revPBE+D3 gives alpha-As2Te3 (C2/m) an atomic volume of 26.4 A^3/atom. Experiment gives As2Te3 (C2/m) a volume of 28.25 Å³/atom (diffraction). r²SCAN+D3 predicts that BaTi5O11 (P21/c, no. 14) has a total (electronic + ionic) dielectric constant of 45.7. As measured, BaTi5O11 (P21/c) has a static permittivity of 42 (ceramic, microwave frequency, sintered at 1120 C). revTPSS gives portlandite Ca(OH)2 a G (polycrystalline average) of 19.0 GPa, an E (polycrystalline average) of 46.8 GPa, an orientation-averaged Poisson's ratio of 0.231, an elastic tensor component C11 of 99.2 GPa, an elastic tensor component C12 of 30.8 GPa and an elastic tensor component C13 of 5.7 GPa. In experiments on Ca(OH)2 (P-3m1), the shear modulus is 21.2 GPa (single crystal, Brillouin scattering), the Young's modulus is 51.4 GPa (single crystal, Brillouin scattering), the Poisson's ratio is 0.23 (single crystal, Brillouin scattering), the C11 is 99.28 GPa (portlandite), the C12 is 30.2 GPa (single crystal, Brillouin scattering) and the C13 is 8.4 GPa (single crystal, Brillouin scattering). HSE06 with spin-orbit coupling gives Sr2SnS3F2 (Pnma, no. 62) (at the r2SCAN geometry) a computed band gap of 3.18 eV. As measured, Sr2SnS3F2 (orthorhombic) has a band gap of 3.06 eV. GGA-PBEsol predicts that Ag2VI3O11 (Pbca, no. 61) has a computed Eg (direct) of 0.78 eV. PBE0 predicts that paramelaconite (Cu4O3) (remark: in its own antiferromagnetic order) has a total magnetic moment per atom of 0.00 μB per atom. G₀W₀@r²SCAN, plus r²SCAN's shift by spin-orbit coupling gives RbBa2P5O15 (Pc, no. 7) (at the r2SCAN geometry) a computed Eg (direct) of 8.81 eV. r²SCANh predicts that CsCl-type TlCl has a computed Eg (direct) of 3.02 eV. In experiments on it, the smallest direct gap is 3.41 eV (CsCl structure, 4.2 K, X6+ to X6-). vdW-DF3-opt2 predicts that CeAl2 (Fd-3m, no. 227) has an elastic tensor component C33 of 160 GPa, an elastic tensor component C44 of 40.2 GPa and an elastic tensor component C66 of 40.2 GPa. r²SCAN+rVV10 predicts that CuHg(SeO3)2 (P21/c) (remark: in its own antiferromagnetic order) has a total magnetic moment per atom of 0.00 μB per atom. AM05 gives MnP-type CoP an elastic tensor component C33 of 364 GPa, an elastic tensor component C44 of 130 GPa and an elastic tensor component C66 of 136 GPa. optB86b-vdW gives hexagonal perovskite Ba5Nb4O15 a unit cell dimension a of 5.800 angstrom and a c-axis lattice parameter of 11.781 angstrom. Experimentally, it has a = 5.795, c = 11.788 Å (298 K, diffraction).